DFT results

DFT (PBEsol) predicts that barium indate [I4/mmm] has a mass density of 6.402 g/cm³, an avg. NN distance r_NN of 2.266 Å, a cell parameter a of 5.972 Å, a unit-cell edge length c of 8.498 Å and a d_min(In–any atom) of 1.986 Å. MACE-MPA-0 (machine-learned potential) predicts that ordered Hf0.5Ti0.5N [C2/m] (+2.4% biaxial strain in the (001) plane) has a V/N of 11.1 Å^3/atom. DFT (PBE) predicts that ordered SnS1.25Se0.25Te0.5 [Cm] (+4.5% biaxial strain in the (010) plane) has an E_strain of 13.15 meV/atom and an average in-plane normal stress (+ tensile, − compressive) of 1.384 GPa. GFN1-xTB (tight binding) predicts that Ti8CN7 [Cmmm] (+1% biaxial strain in the (001) plane) has an E_strain of 2.548 meV/atom and an average in-plane normal stress (+ tensile, − compressive) of 3.679 GPa. PET-OMAD-S (machine-learned potential) predicts that Pt3Pd4NiSi8 [Pm] has a V/N of 14.3 Å^3/atom. DFT (PBEsol) predicts that GaAl2AsSb2 [Imm2] (at 1.5 GPa) has a V/N of 26.3 Å^3/atom. PET-MAD-S 1.6 (machine-learned potential) predicts that AgBeSb [P63mc] has a V/N of 19.9 Å^3/atom. GW (G₀W₀@LDA) gives ordered In0.5Al0.5Sb [P-4m2] (-1% uniaxial strain along [100]) a calculated energy gap of 0.95 eV. DFT (r2SCAN) predicts that In2SnO5 [Pnma] (remark: doubtful: it includes the strain energy of another functional's geometry) has a formation energy of -1.69 eV per atom. PET-OMAD-S (machine-learned potential) gives ordered Si0.5Ge0.5 [R-3m] a V/N of 21.3 Å^3/atom. DFT (PBE) predicts that ordered Sn0.25Ge0.375Si0.375 [R3m] (remark: doubtful: it includes the strain energy of another functional's geometry) has a formation energy of 0.11 eV per atom. Stillinger-Weber (force field) predicts that ZnS [P3m1] (+2.4% uniaxial strain along [1-100]) has an E_strain of 2.071 meV/atom and a uniaxial stress (+ tensile, − compressive) of 1.436 GPa. DFT (PBEsol) predicts that MnCoF4 [Cmmm] has a cell parameter a of 6.707 Å, a lattice constant b of 6.708 Å, a unit-cell edge length c of 3.211 Å, a mass density of 4.365 g/cm³, an avg. NN distance r_NN of 2.029 Å and a minimum first-shell distance around F of 1.997 Å. DFT (r2SCAN) predicts that rock-salt germanium carbide has a DOS within ~0.2 eV of E_F of 0.395 states/eV per atom and an average electron speed at the Fermi level of 7.152 10⁵ m/s. PBE+D3(BJ) gives ordered InSe0.5S0.5 [P-3m1] a m_h* (harmonic average over directions) of 0.190 m_e. vdW-DF2 gives LaNbO4 [P-4m2] a calculated minimum direct band gap of 2.057 eV. When LaNbO4 (monoclinic fergusonite, C2/c) is measured, the band gap is 4.35 eV (powder, UV-vis diffuse reflectance). DFT (PBE) gives Cu2SnBi [P-6m2] (remark: doubtful: it includes the strain energy of another functional's geometry) a formation energy of 0.06 eV per atom. optB88-vdW predicts that Y3TaO7 [Cmcm] (at 16 GPa) (remark: doubtful) has an effective mass of electrons of 1.21 m_e. MACE-MPA-0 (machine-learned potential) predicts that BeZn2 [Amm2] has a shear modulus (VRH average) of 38.01 GPa and a Young's modulus (Voigt–Reuss–Hill average) of 99.48 GPa. DFT (PBE) gives NbW2MoO8 [Cmmm] a formation energy of -2.05 eV per atom. DFT-LDA predicts that tin carbide [R-3m] has a DOS within ~0.2 eV of E_F of 0.133 states/eV per atom. DFT (PBE) gives LiFeP [P4/nmm] a V/N of 13.3 Å^3/atom. DFT (PBE) predicts that Pb2ZrSnO6 [P4mm] (-3.6% uniaxial strain along [001], other dimensions held) has an effective mass of electrons of 0.32 m_e. DFT (r2SCAN) gives MoCu [R-3m] a mass density of 9.511 g/cm³, an avg. NN distance r_NN of 2.656 Å, a cell parameter a of 2.656 Å, a unit-cell edge length c of 13.67 Å and a mean Mo-site bond distance (CN = 12) of 2.701 Å.